## Sc3ZrN4 [Pm-3m]
r²SCAN results
V/N: 11.5 Å^3/atom

## (01-15)-oriented ScAlCO surface [R-3m, No. 166]
r2SCAN+rVV10 results
surface energy per unit area: 1.90 J/m2

## Cu2HgIn2S5 [Cm, No. 8]
HSE06+D3 results
magnetization M: 0.00 μB per atom

## GdPd2O4 [I41/a]
r²SCAN results
rigidity modulus: 61 GPa
Young's modulus: 163 GPa

## TmIr2 [Fd-3m, No. 227]
r²SCAN results
V/N: 17.4 Å^3/atom
measured: volume = 17.42 Å³/atom (diffraction)

## KCuHf2Se5 [Cmcm, No. 63]
r²SCAN results
D_calc: 6.12 g/cm³
E_coh: 4.74 eV/atom

## Au3Sb [Pmmn, No. 59]
r²SCAN results
formation enthalpy: 0.06 eV/atom

## Ca2CoIrO6 [P21/c]
r²SCAN results
formation enthalpy: -1.97 eV/atom

## Ba3Pd2As3 [Cmcm]
r2SCAN+rVV10 results
V/N: 27.1 Å^3/atom

## CuBe2GaSe4 [I-42m, No. 121]
r2SCAN+rVV10 results
magnetization M: 0.00 μB per atom

## BaZrTe3 [Pnma, No. 62], point defect Na_i
r2SCAN, against HSE06's band edges results
donor ionization energy: 0.05 eV
distance of the deepest charge transition level from the closer band edge: 0.05 eV

## (001)-oriented Ti4GaSi7 surface [I-4m2, No. 119]
r²SCAN results
surface energy per unit area: 1.77 J/m2

## SrAl4O7 [C2/c, No. 15]
r2SCAN+rVV10 results
D_calc: 3.28 g/cm³
formation energy ΔEcp relative to the most competing phases: 30 meV atom⁻¹
E_coh: 6.42 eV/atom
measured: SrAl4O7 (β, orthorhombic, Cmme): density = 4.84 g/cm³ (single crystal, X-ray density, phase prepared at high pressure)

## La2Ti2O7 [P21, No. 4]
r2SCAN+rVV10 results
formation enthalpy: -3.70 eV/atom

## La6Rh3Au [P21/m, No. 11]
r²SCAN results
magnetization M: 0.00 μB per atom

## Ti3InC2 MAX phase, dilute Ni impurity
r²SCAN results
E_sol(Ni): 0.60 eV
enthalpy of dissolution per Ni atom at saturation: 1.11 eV
Ni solute misfit volume ΔV: -7.4 Å³

## TaAlGe [P3212, No. 153]
r²SCAN results
weighted surface energy of the Wulff shape: 1.84 J/m2
proportion of the equilibrium particle surface occupied by the dominant facet type: 39.4 %
degree of flatness of the equilibrium particle shape: 1
elongation of the equilibrium morphology: 1.18
sphericity of the equilibrium crystal shape: 0.96
ΔEf (5 nm particle): -0.034 eV/atom

## andalusite-type Al2GeO5, point defect Vac_O×
HSE06 results
change in total supercell magnetisation on introducing a vacancy: 0.00 μ_B

## Bi3Ge6WO18 [P1, No. 1]
r²SCAN results
K0: 38 GPa

## Cd2GeSiP4 [I-4]
HSE06 results
calculated electronic band gap: 2.08 eV

## (010)-oriented La3Bi2Te surface [Immm, No. 71]
r²SCAN results
remark: on (010), next to La
r2SCAN energy of H2O fragments coadsorbed on neighboring sites: -0.96 eV

## (010)-oriented La2SnTe surface [Cmcm, No. 63]
r²SCAN results
vacuum work function: 3.14 eV

## Zr3N [Cmcm, No. 63]
r²SCAN results
magnetization M: 0.00 μB per atom

## (010)-oriented M-fergusonite SmNbO4 surface
the study of adsorption in HSE06+D4 (starting from r2SCAN's structures) results
OH adsorption energy (HSE06+D4): 2.099 eV